Calculated properties

When InY3Al2N6 in P3m1, #156 is calculated with PET-OMAD-S (machine-learned potential), the bulk modulus B_0 is 130 GPa. We ran DFT-LDA on β-Sn3N4 in P63/m and found that its bulk modulus B_0 is 121 GPa. Measurements on Sn3N4 (Fd-3m) find a bulk modulus of 158 GPa (powder, high-pressure X-ray diffraction in argon). We ran DFT (PBEsol) on ScIn2YN4 in P3m1, #156 and found that its bulk modulus B_0 is 118 GPa. We ran DFT (PBEsol) on Al4PBi2Sb in Pmm2 and found that its bulk modulus B_0 is 54 GPa. When TiGeO4 in Cmmm, #65 is calculated with DFT (PBEsol), the bulk modulus B_0 is 234 GPa. We ran DFT (PBE) on MgSnN2 in P-4m2, #115 and found that its bulk modulus B_0 is 124 GPa. When V2FeAu in P4/mmm, #123 is calculated with PET-OMat-S (machine-learned potential), the bulk modulus B_0 is 162 GPa. When WN in P63mc, #186 is calculated with PET-MAD-S 1.6 (machine-learned potential), the bulk modulus B_0 is 261 GPa. In the lab, WN (P-6m2) shows a bulk modulus of 383 GPa.